Calculated properties

compound  symmetry  system  theory  remark  result  experiment
monoclinic Ti₄PAsBi₂  P2/m  -  HSE06  -  V/N 19.2 Å³ per atom  -
tetragonal Y₂ScInN₄  P4/mmm  (001) plane strained biaxially by -0.5%  PBEsol  -  calculated band gap 0.00 eV  -
triclinic ZnCdSn₂P₃As  P1  -  HSE06  -  calculated band gap 1.16 eV  -
monoclinic Al₂S₃  C2/m  (001) plane strained biaxially by -3%  MACE-MPA-0+D3(BJ) (machine-learned potential)  -  lowest zone-center optical phonon frequency (negative if imaginary) 51.95 cm⁻¹  -
monoclinic Hf₂SnS₄TeSe  Cm  -  r2SCAN+D3(BJ)  -  ΔEf -1.25 eV atom⁻¹  -
rhombohedral MgLa₂SnO₆  R3̄  uniaxial strain ε = +1.6% along [0001]  optPBE-vdW  without LO-TO splitting  ω_max(Γ) 636 cm⁻¹  unstrained MgLa2SnO6 (P21/c): highest zone-centre phonon 668.6 cm⁻¹ (powder, Raman)
orthorhombic NaNO₂  Imm2  at p = 10 GPa  PET-OMat-S (machine-learned potential)  without LO-TO splitting  ω_max(Γ) 1357 cm⁻¹  NaNO2 (ferroelectric, Imm2) at ambient pressure: highest zone-centre phonon 1320 cm⁻¹ (298 K, A1 internal mode nu1, only TO modes listed)
CsCdSbCl6  P312  -  DD-RSH-CAM  -  calculated smallest direct gap 5.922 eV  -
monoclinic Sr₂Zn₂In₂GaSn₃  C2  -  r2SCAN+rVV10  -  density of states N(E) averaged over approximately EF ± 0.2 eV 0.255 states/eV per atom  -
tetragonal HfTiIr₄Zn₂  P4/mmm  -  PET-OMat-S (machine-learned potential)  without LO-TO splitting  ω_max(Γ) 290 cm⁻¹  -
rhombohedral Sc₂ZrN₂  R3̄m  -  rVV10  -  c33 250.4 GPa; c44 8.57 GPa; Poisson's ratio from the Hill-averaged bulk and shear moduli 0.357  -
monoclinic Mg₂V₂O₇  C2/m  -  r²SCAN  -  density 3.290 g/cc; ⟨dNN⟩ 1.774 Å; lattice parameter a 6.379 Å; b lattice parameter 8.611 Å; c-axis lattice parameter 4.940 Å; ∠(a, c) of the conventional cell 102.5 °  Mg2V2O7 (triclinic, P-1): density 3.26 g/cm³ (from X-ray cell)
tetragonal ScNiAl₂  P4/mmm  -  LDA  -  V/N 14.8 Å³ per atom  -
trigonal Zr₃C₂  P3̄m1  (112̄0) plane strained biaxially by +0.75%  HSE06  without LO-TO splitting  ω_max(Γ) 578 cm⁻¹  -
rhombohedral Li₄AgCl₅  R3m  uniaxial strain ε = +1% along [11̄00]  r2SCAN+D4  -  calculated smallest direct gap 3.217 eV  -
trigonal ordered Cd₀.₆₂₅Hg₀.₃₇₅S  P3m1  -  HSE06  -  lowest zone-center optical phonon frequency (negative if imaginary) 17.32 cm⁻¹  -
hexagonal Ti₄Al₃  P6/mmm  -  HSE06  -  density of states N(E) averaged over approximately EF ± 0.2 eV 0.388 states/eV per atom; polycrystalline shear modulus in the Voigt-Reuss-Hill approximation 105.6 GPa; Young's modulus (Voigt–Reuss–Hill average) 247.0 GPa; c11 280.8 GPa; c12 43.49 GPa; c13 61.91 GPa  -
trigonal Ti₄SnS₅Se₅  P3m1  -  MN15-L  -  density of states N(E) averaged over approximately EF ± 0.4 eV 0.215 states/eV per atom  -
cubic La₃FeO  Pm3̄m  -  PBEsol  -  V/N 23.8 Å³ per atom  -
rhombohedral In₂Al₃As₃P₂  R3m  at p = 4.5 GPa  r²SCAN  -  lowest zone-center optical phonon frequency (negative if imaginary) 40.82 cm⁻¹; orientationally averaged electronic relative permittivity εr,∞ 8.527; isotropically averaged refractive index n(λ → ∞) 2.920; optical anisotropy Δn (ne − no) 0.038  -
monoclinic ordered Ba₂Se₀.₅S₂.₅  Cm  -  HSE06  -  calculated band gap 2.67 eV  -
hexagonal TaRh₃  P6₃/mmc  -  WC  -  density of states N(E) averaged over approximately EF ± 0.2 eV 0.667 states/eV per atom  -
tetragonal KAuC₂  P4/mmm  -  PBEsol+D3(BJ)  -  calculated smallest direct gap 1.985 eV  -
tetragonal K₂Na₂SeTe  P4mm  -  LDA  without LO-TO splitting  ω_max(Γ) 207 cm⁻¹  -
trigonal PdNi₂InSb  P3m1  at p = 7.5 GPa  r²SCAN  -  V/N 15.6 Å³ per atom  -
tetragonal ScCdPt₂In₂  P4̄m2  -  PBEsol  without LO-TO splitting  ω_max(Γ) 222 cm⁻¹  -
Be4IrAl  F-43m  -  r²SCAN  -  V/N 9.4 Å³ per atom  -
tetragonal BaAgAl₆  P4/mmm  -  PBEsol  -  V/N 21.1 Å³ per atom  -
tetragonal SrHfO₃  -  (110) plane strained biaxially by +0.75%  PBEsol  -  elastic strain energy 1.835 meV per atom; mean in-plane normal stress in the tension-positive convention 2.865 GPa  -
SrCaIr2Si2  P4mm  -  vdW-DF-C09  -  density of states N(E) averaged over approximately EF ± 0.2 eV 0.541 states/eV per atom  -
BiSeCl  P21/m  -  SevenNet-0+D3(BJ) (machine-learned potential)  -  ΔEf -0.77 eV atom⁻¹  -
tetragonal Sr₃Al₂Se₆  I4/mmm  -  LAK  -  density of states N(E) averaged over approximately EF ± 0.4 eV 0.076 states/eV per atom  -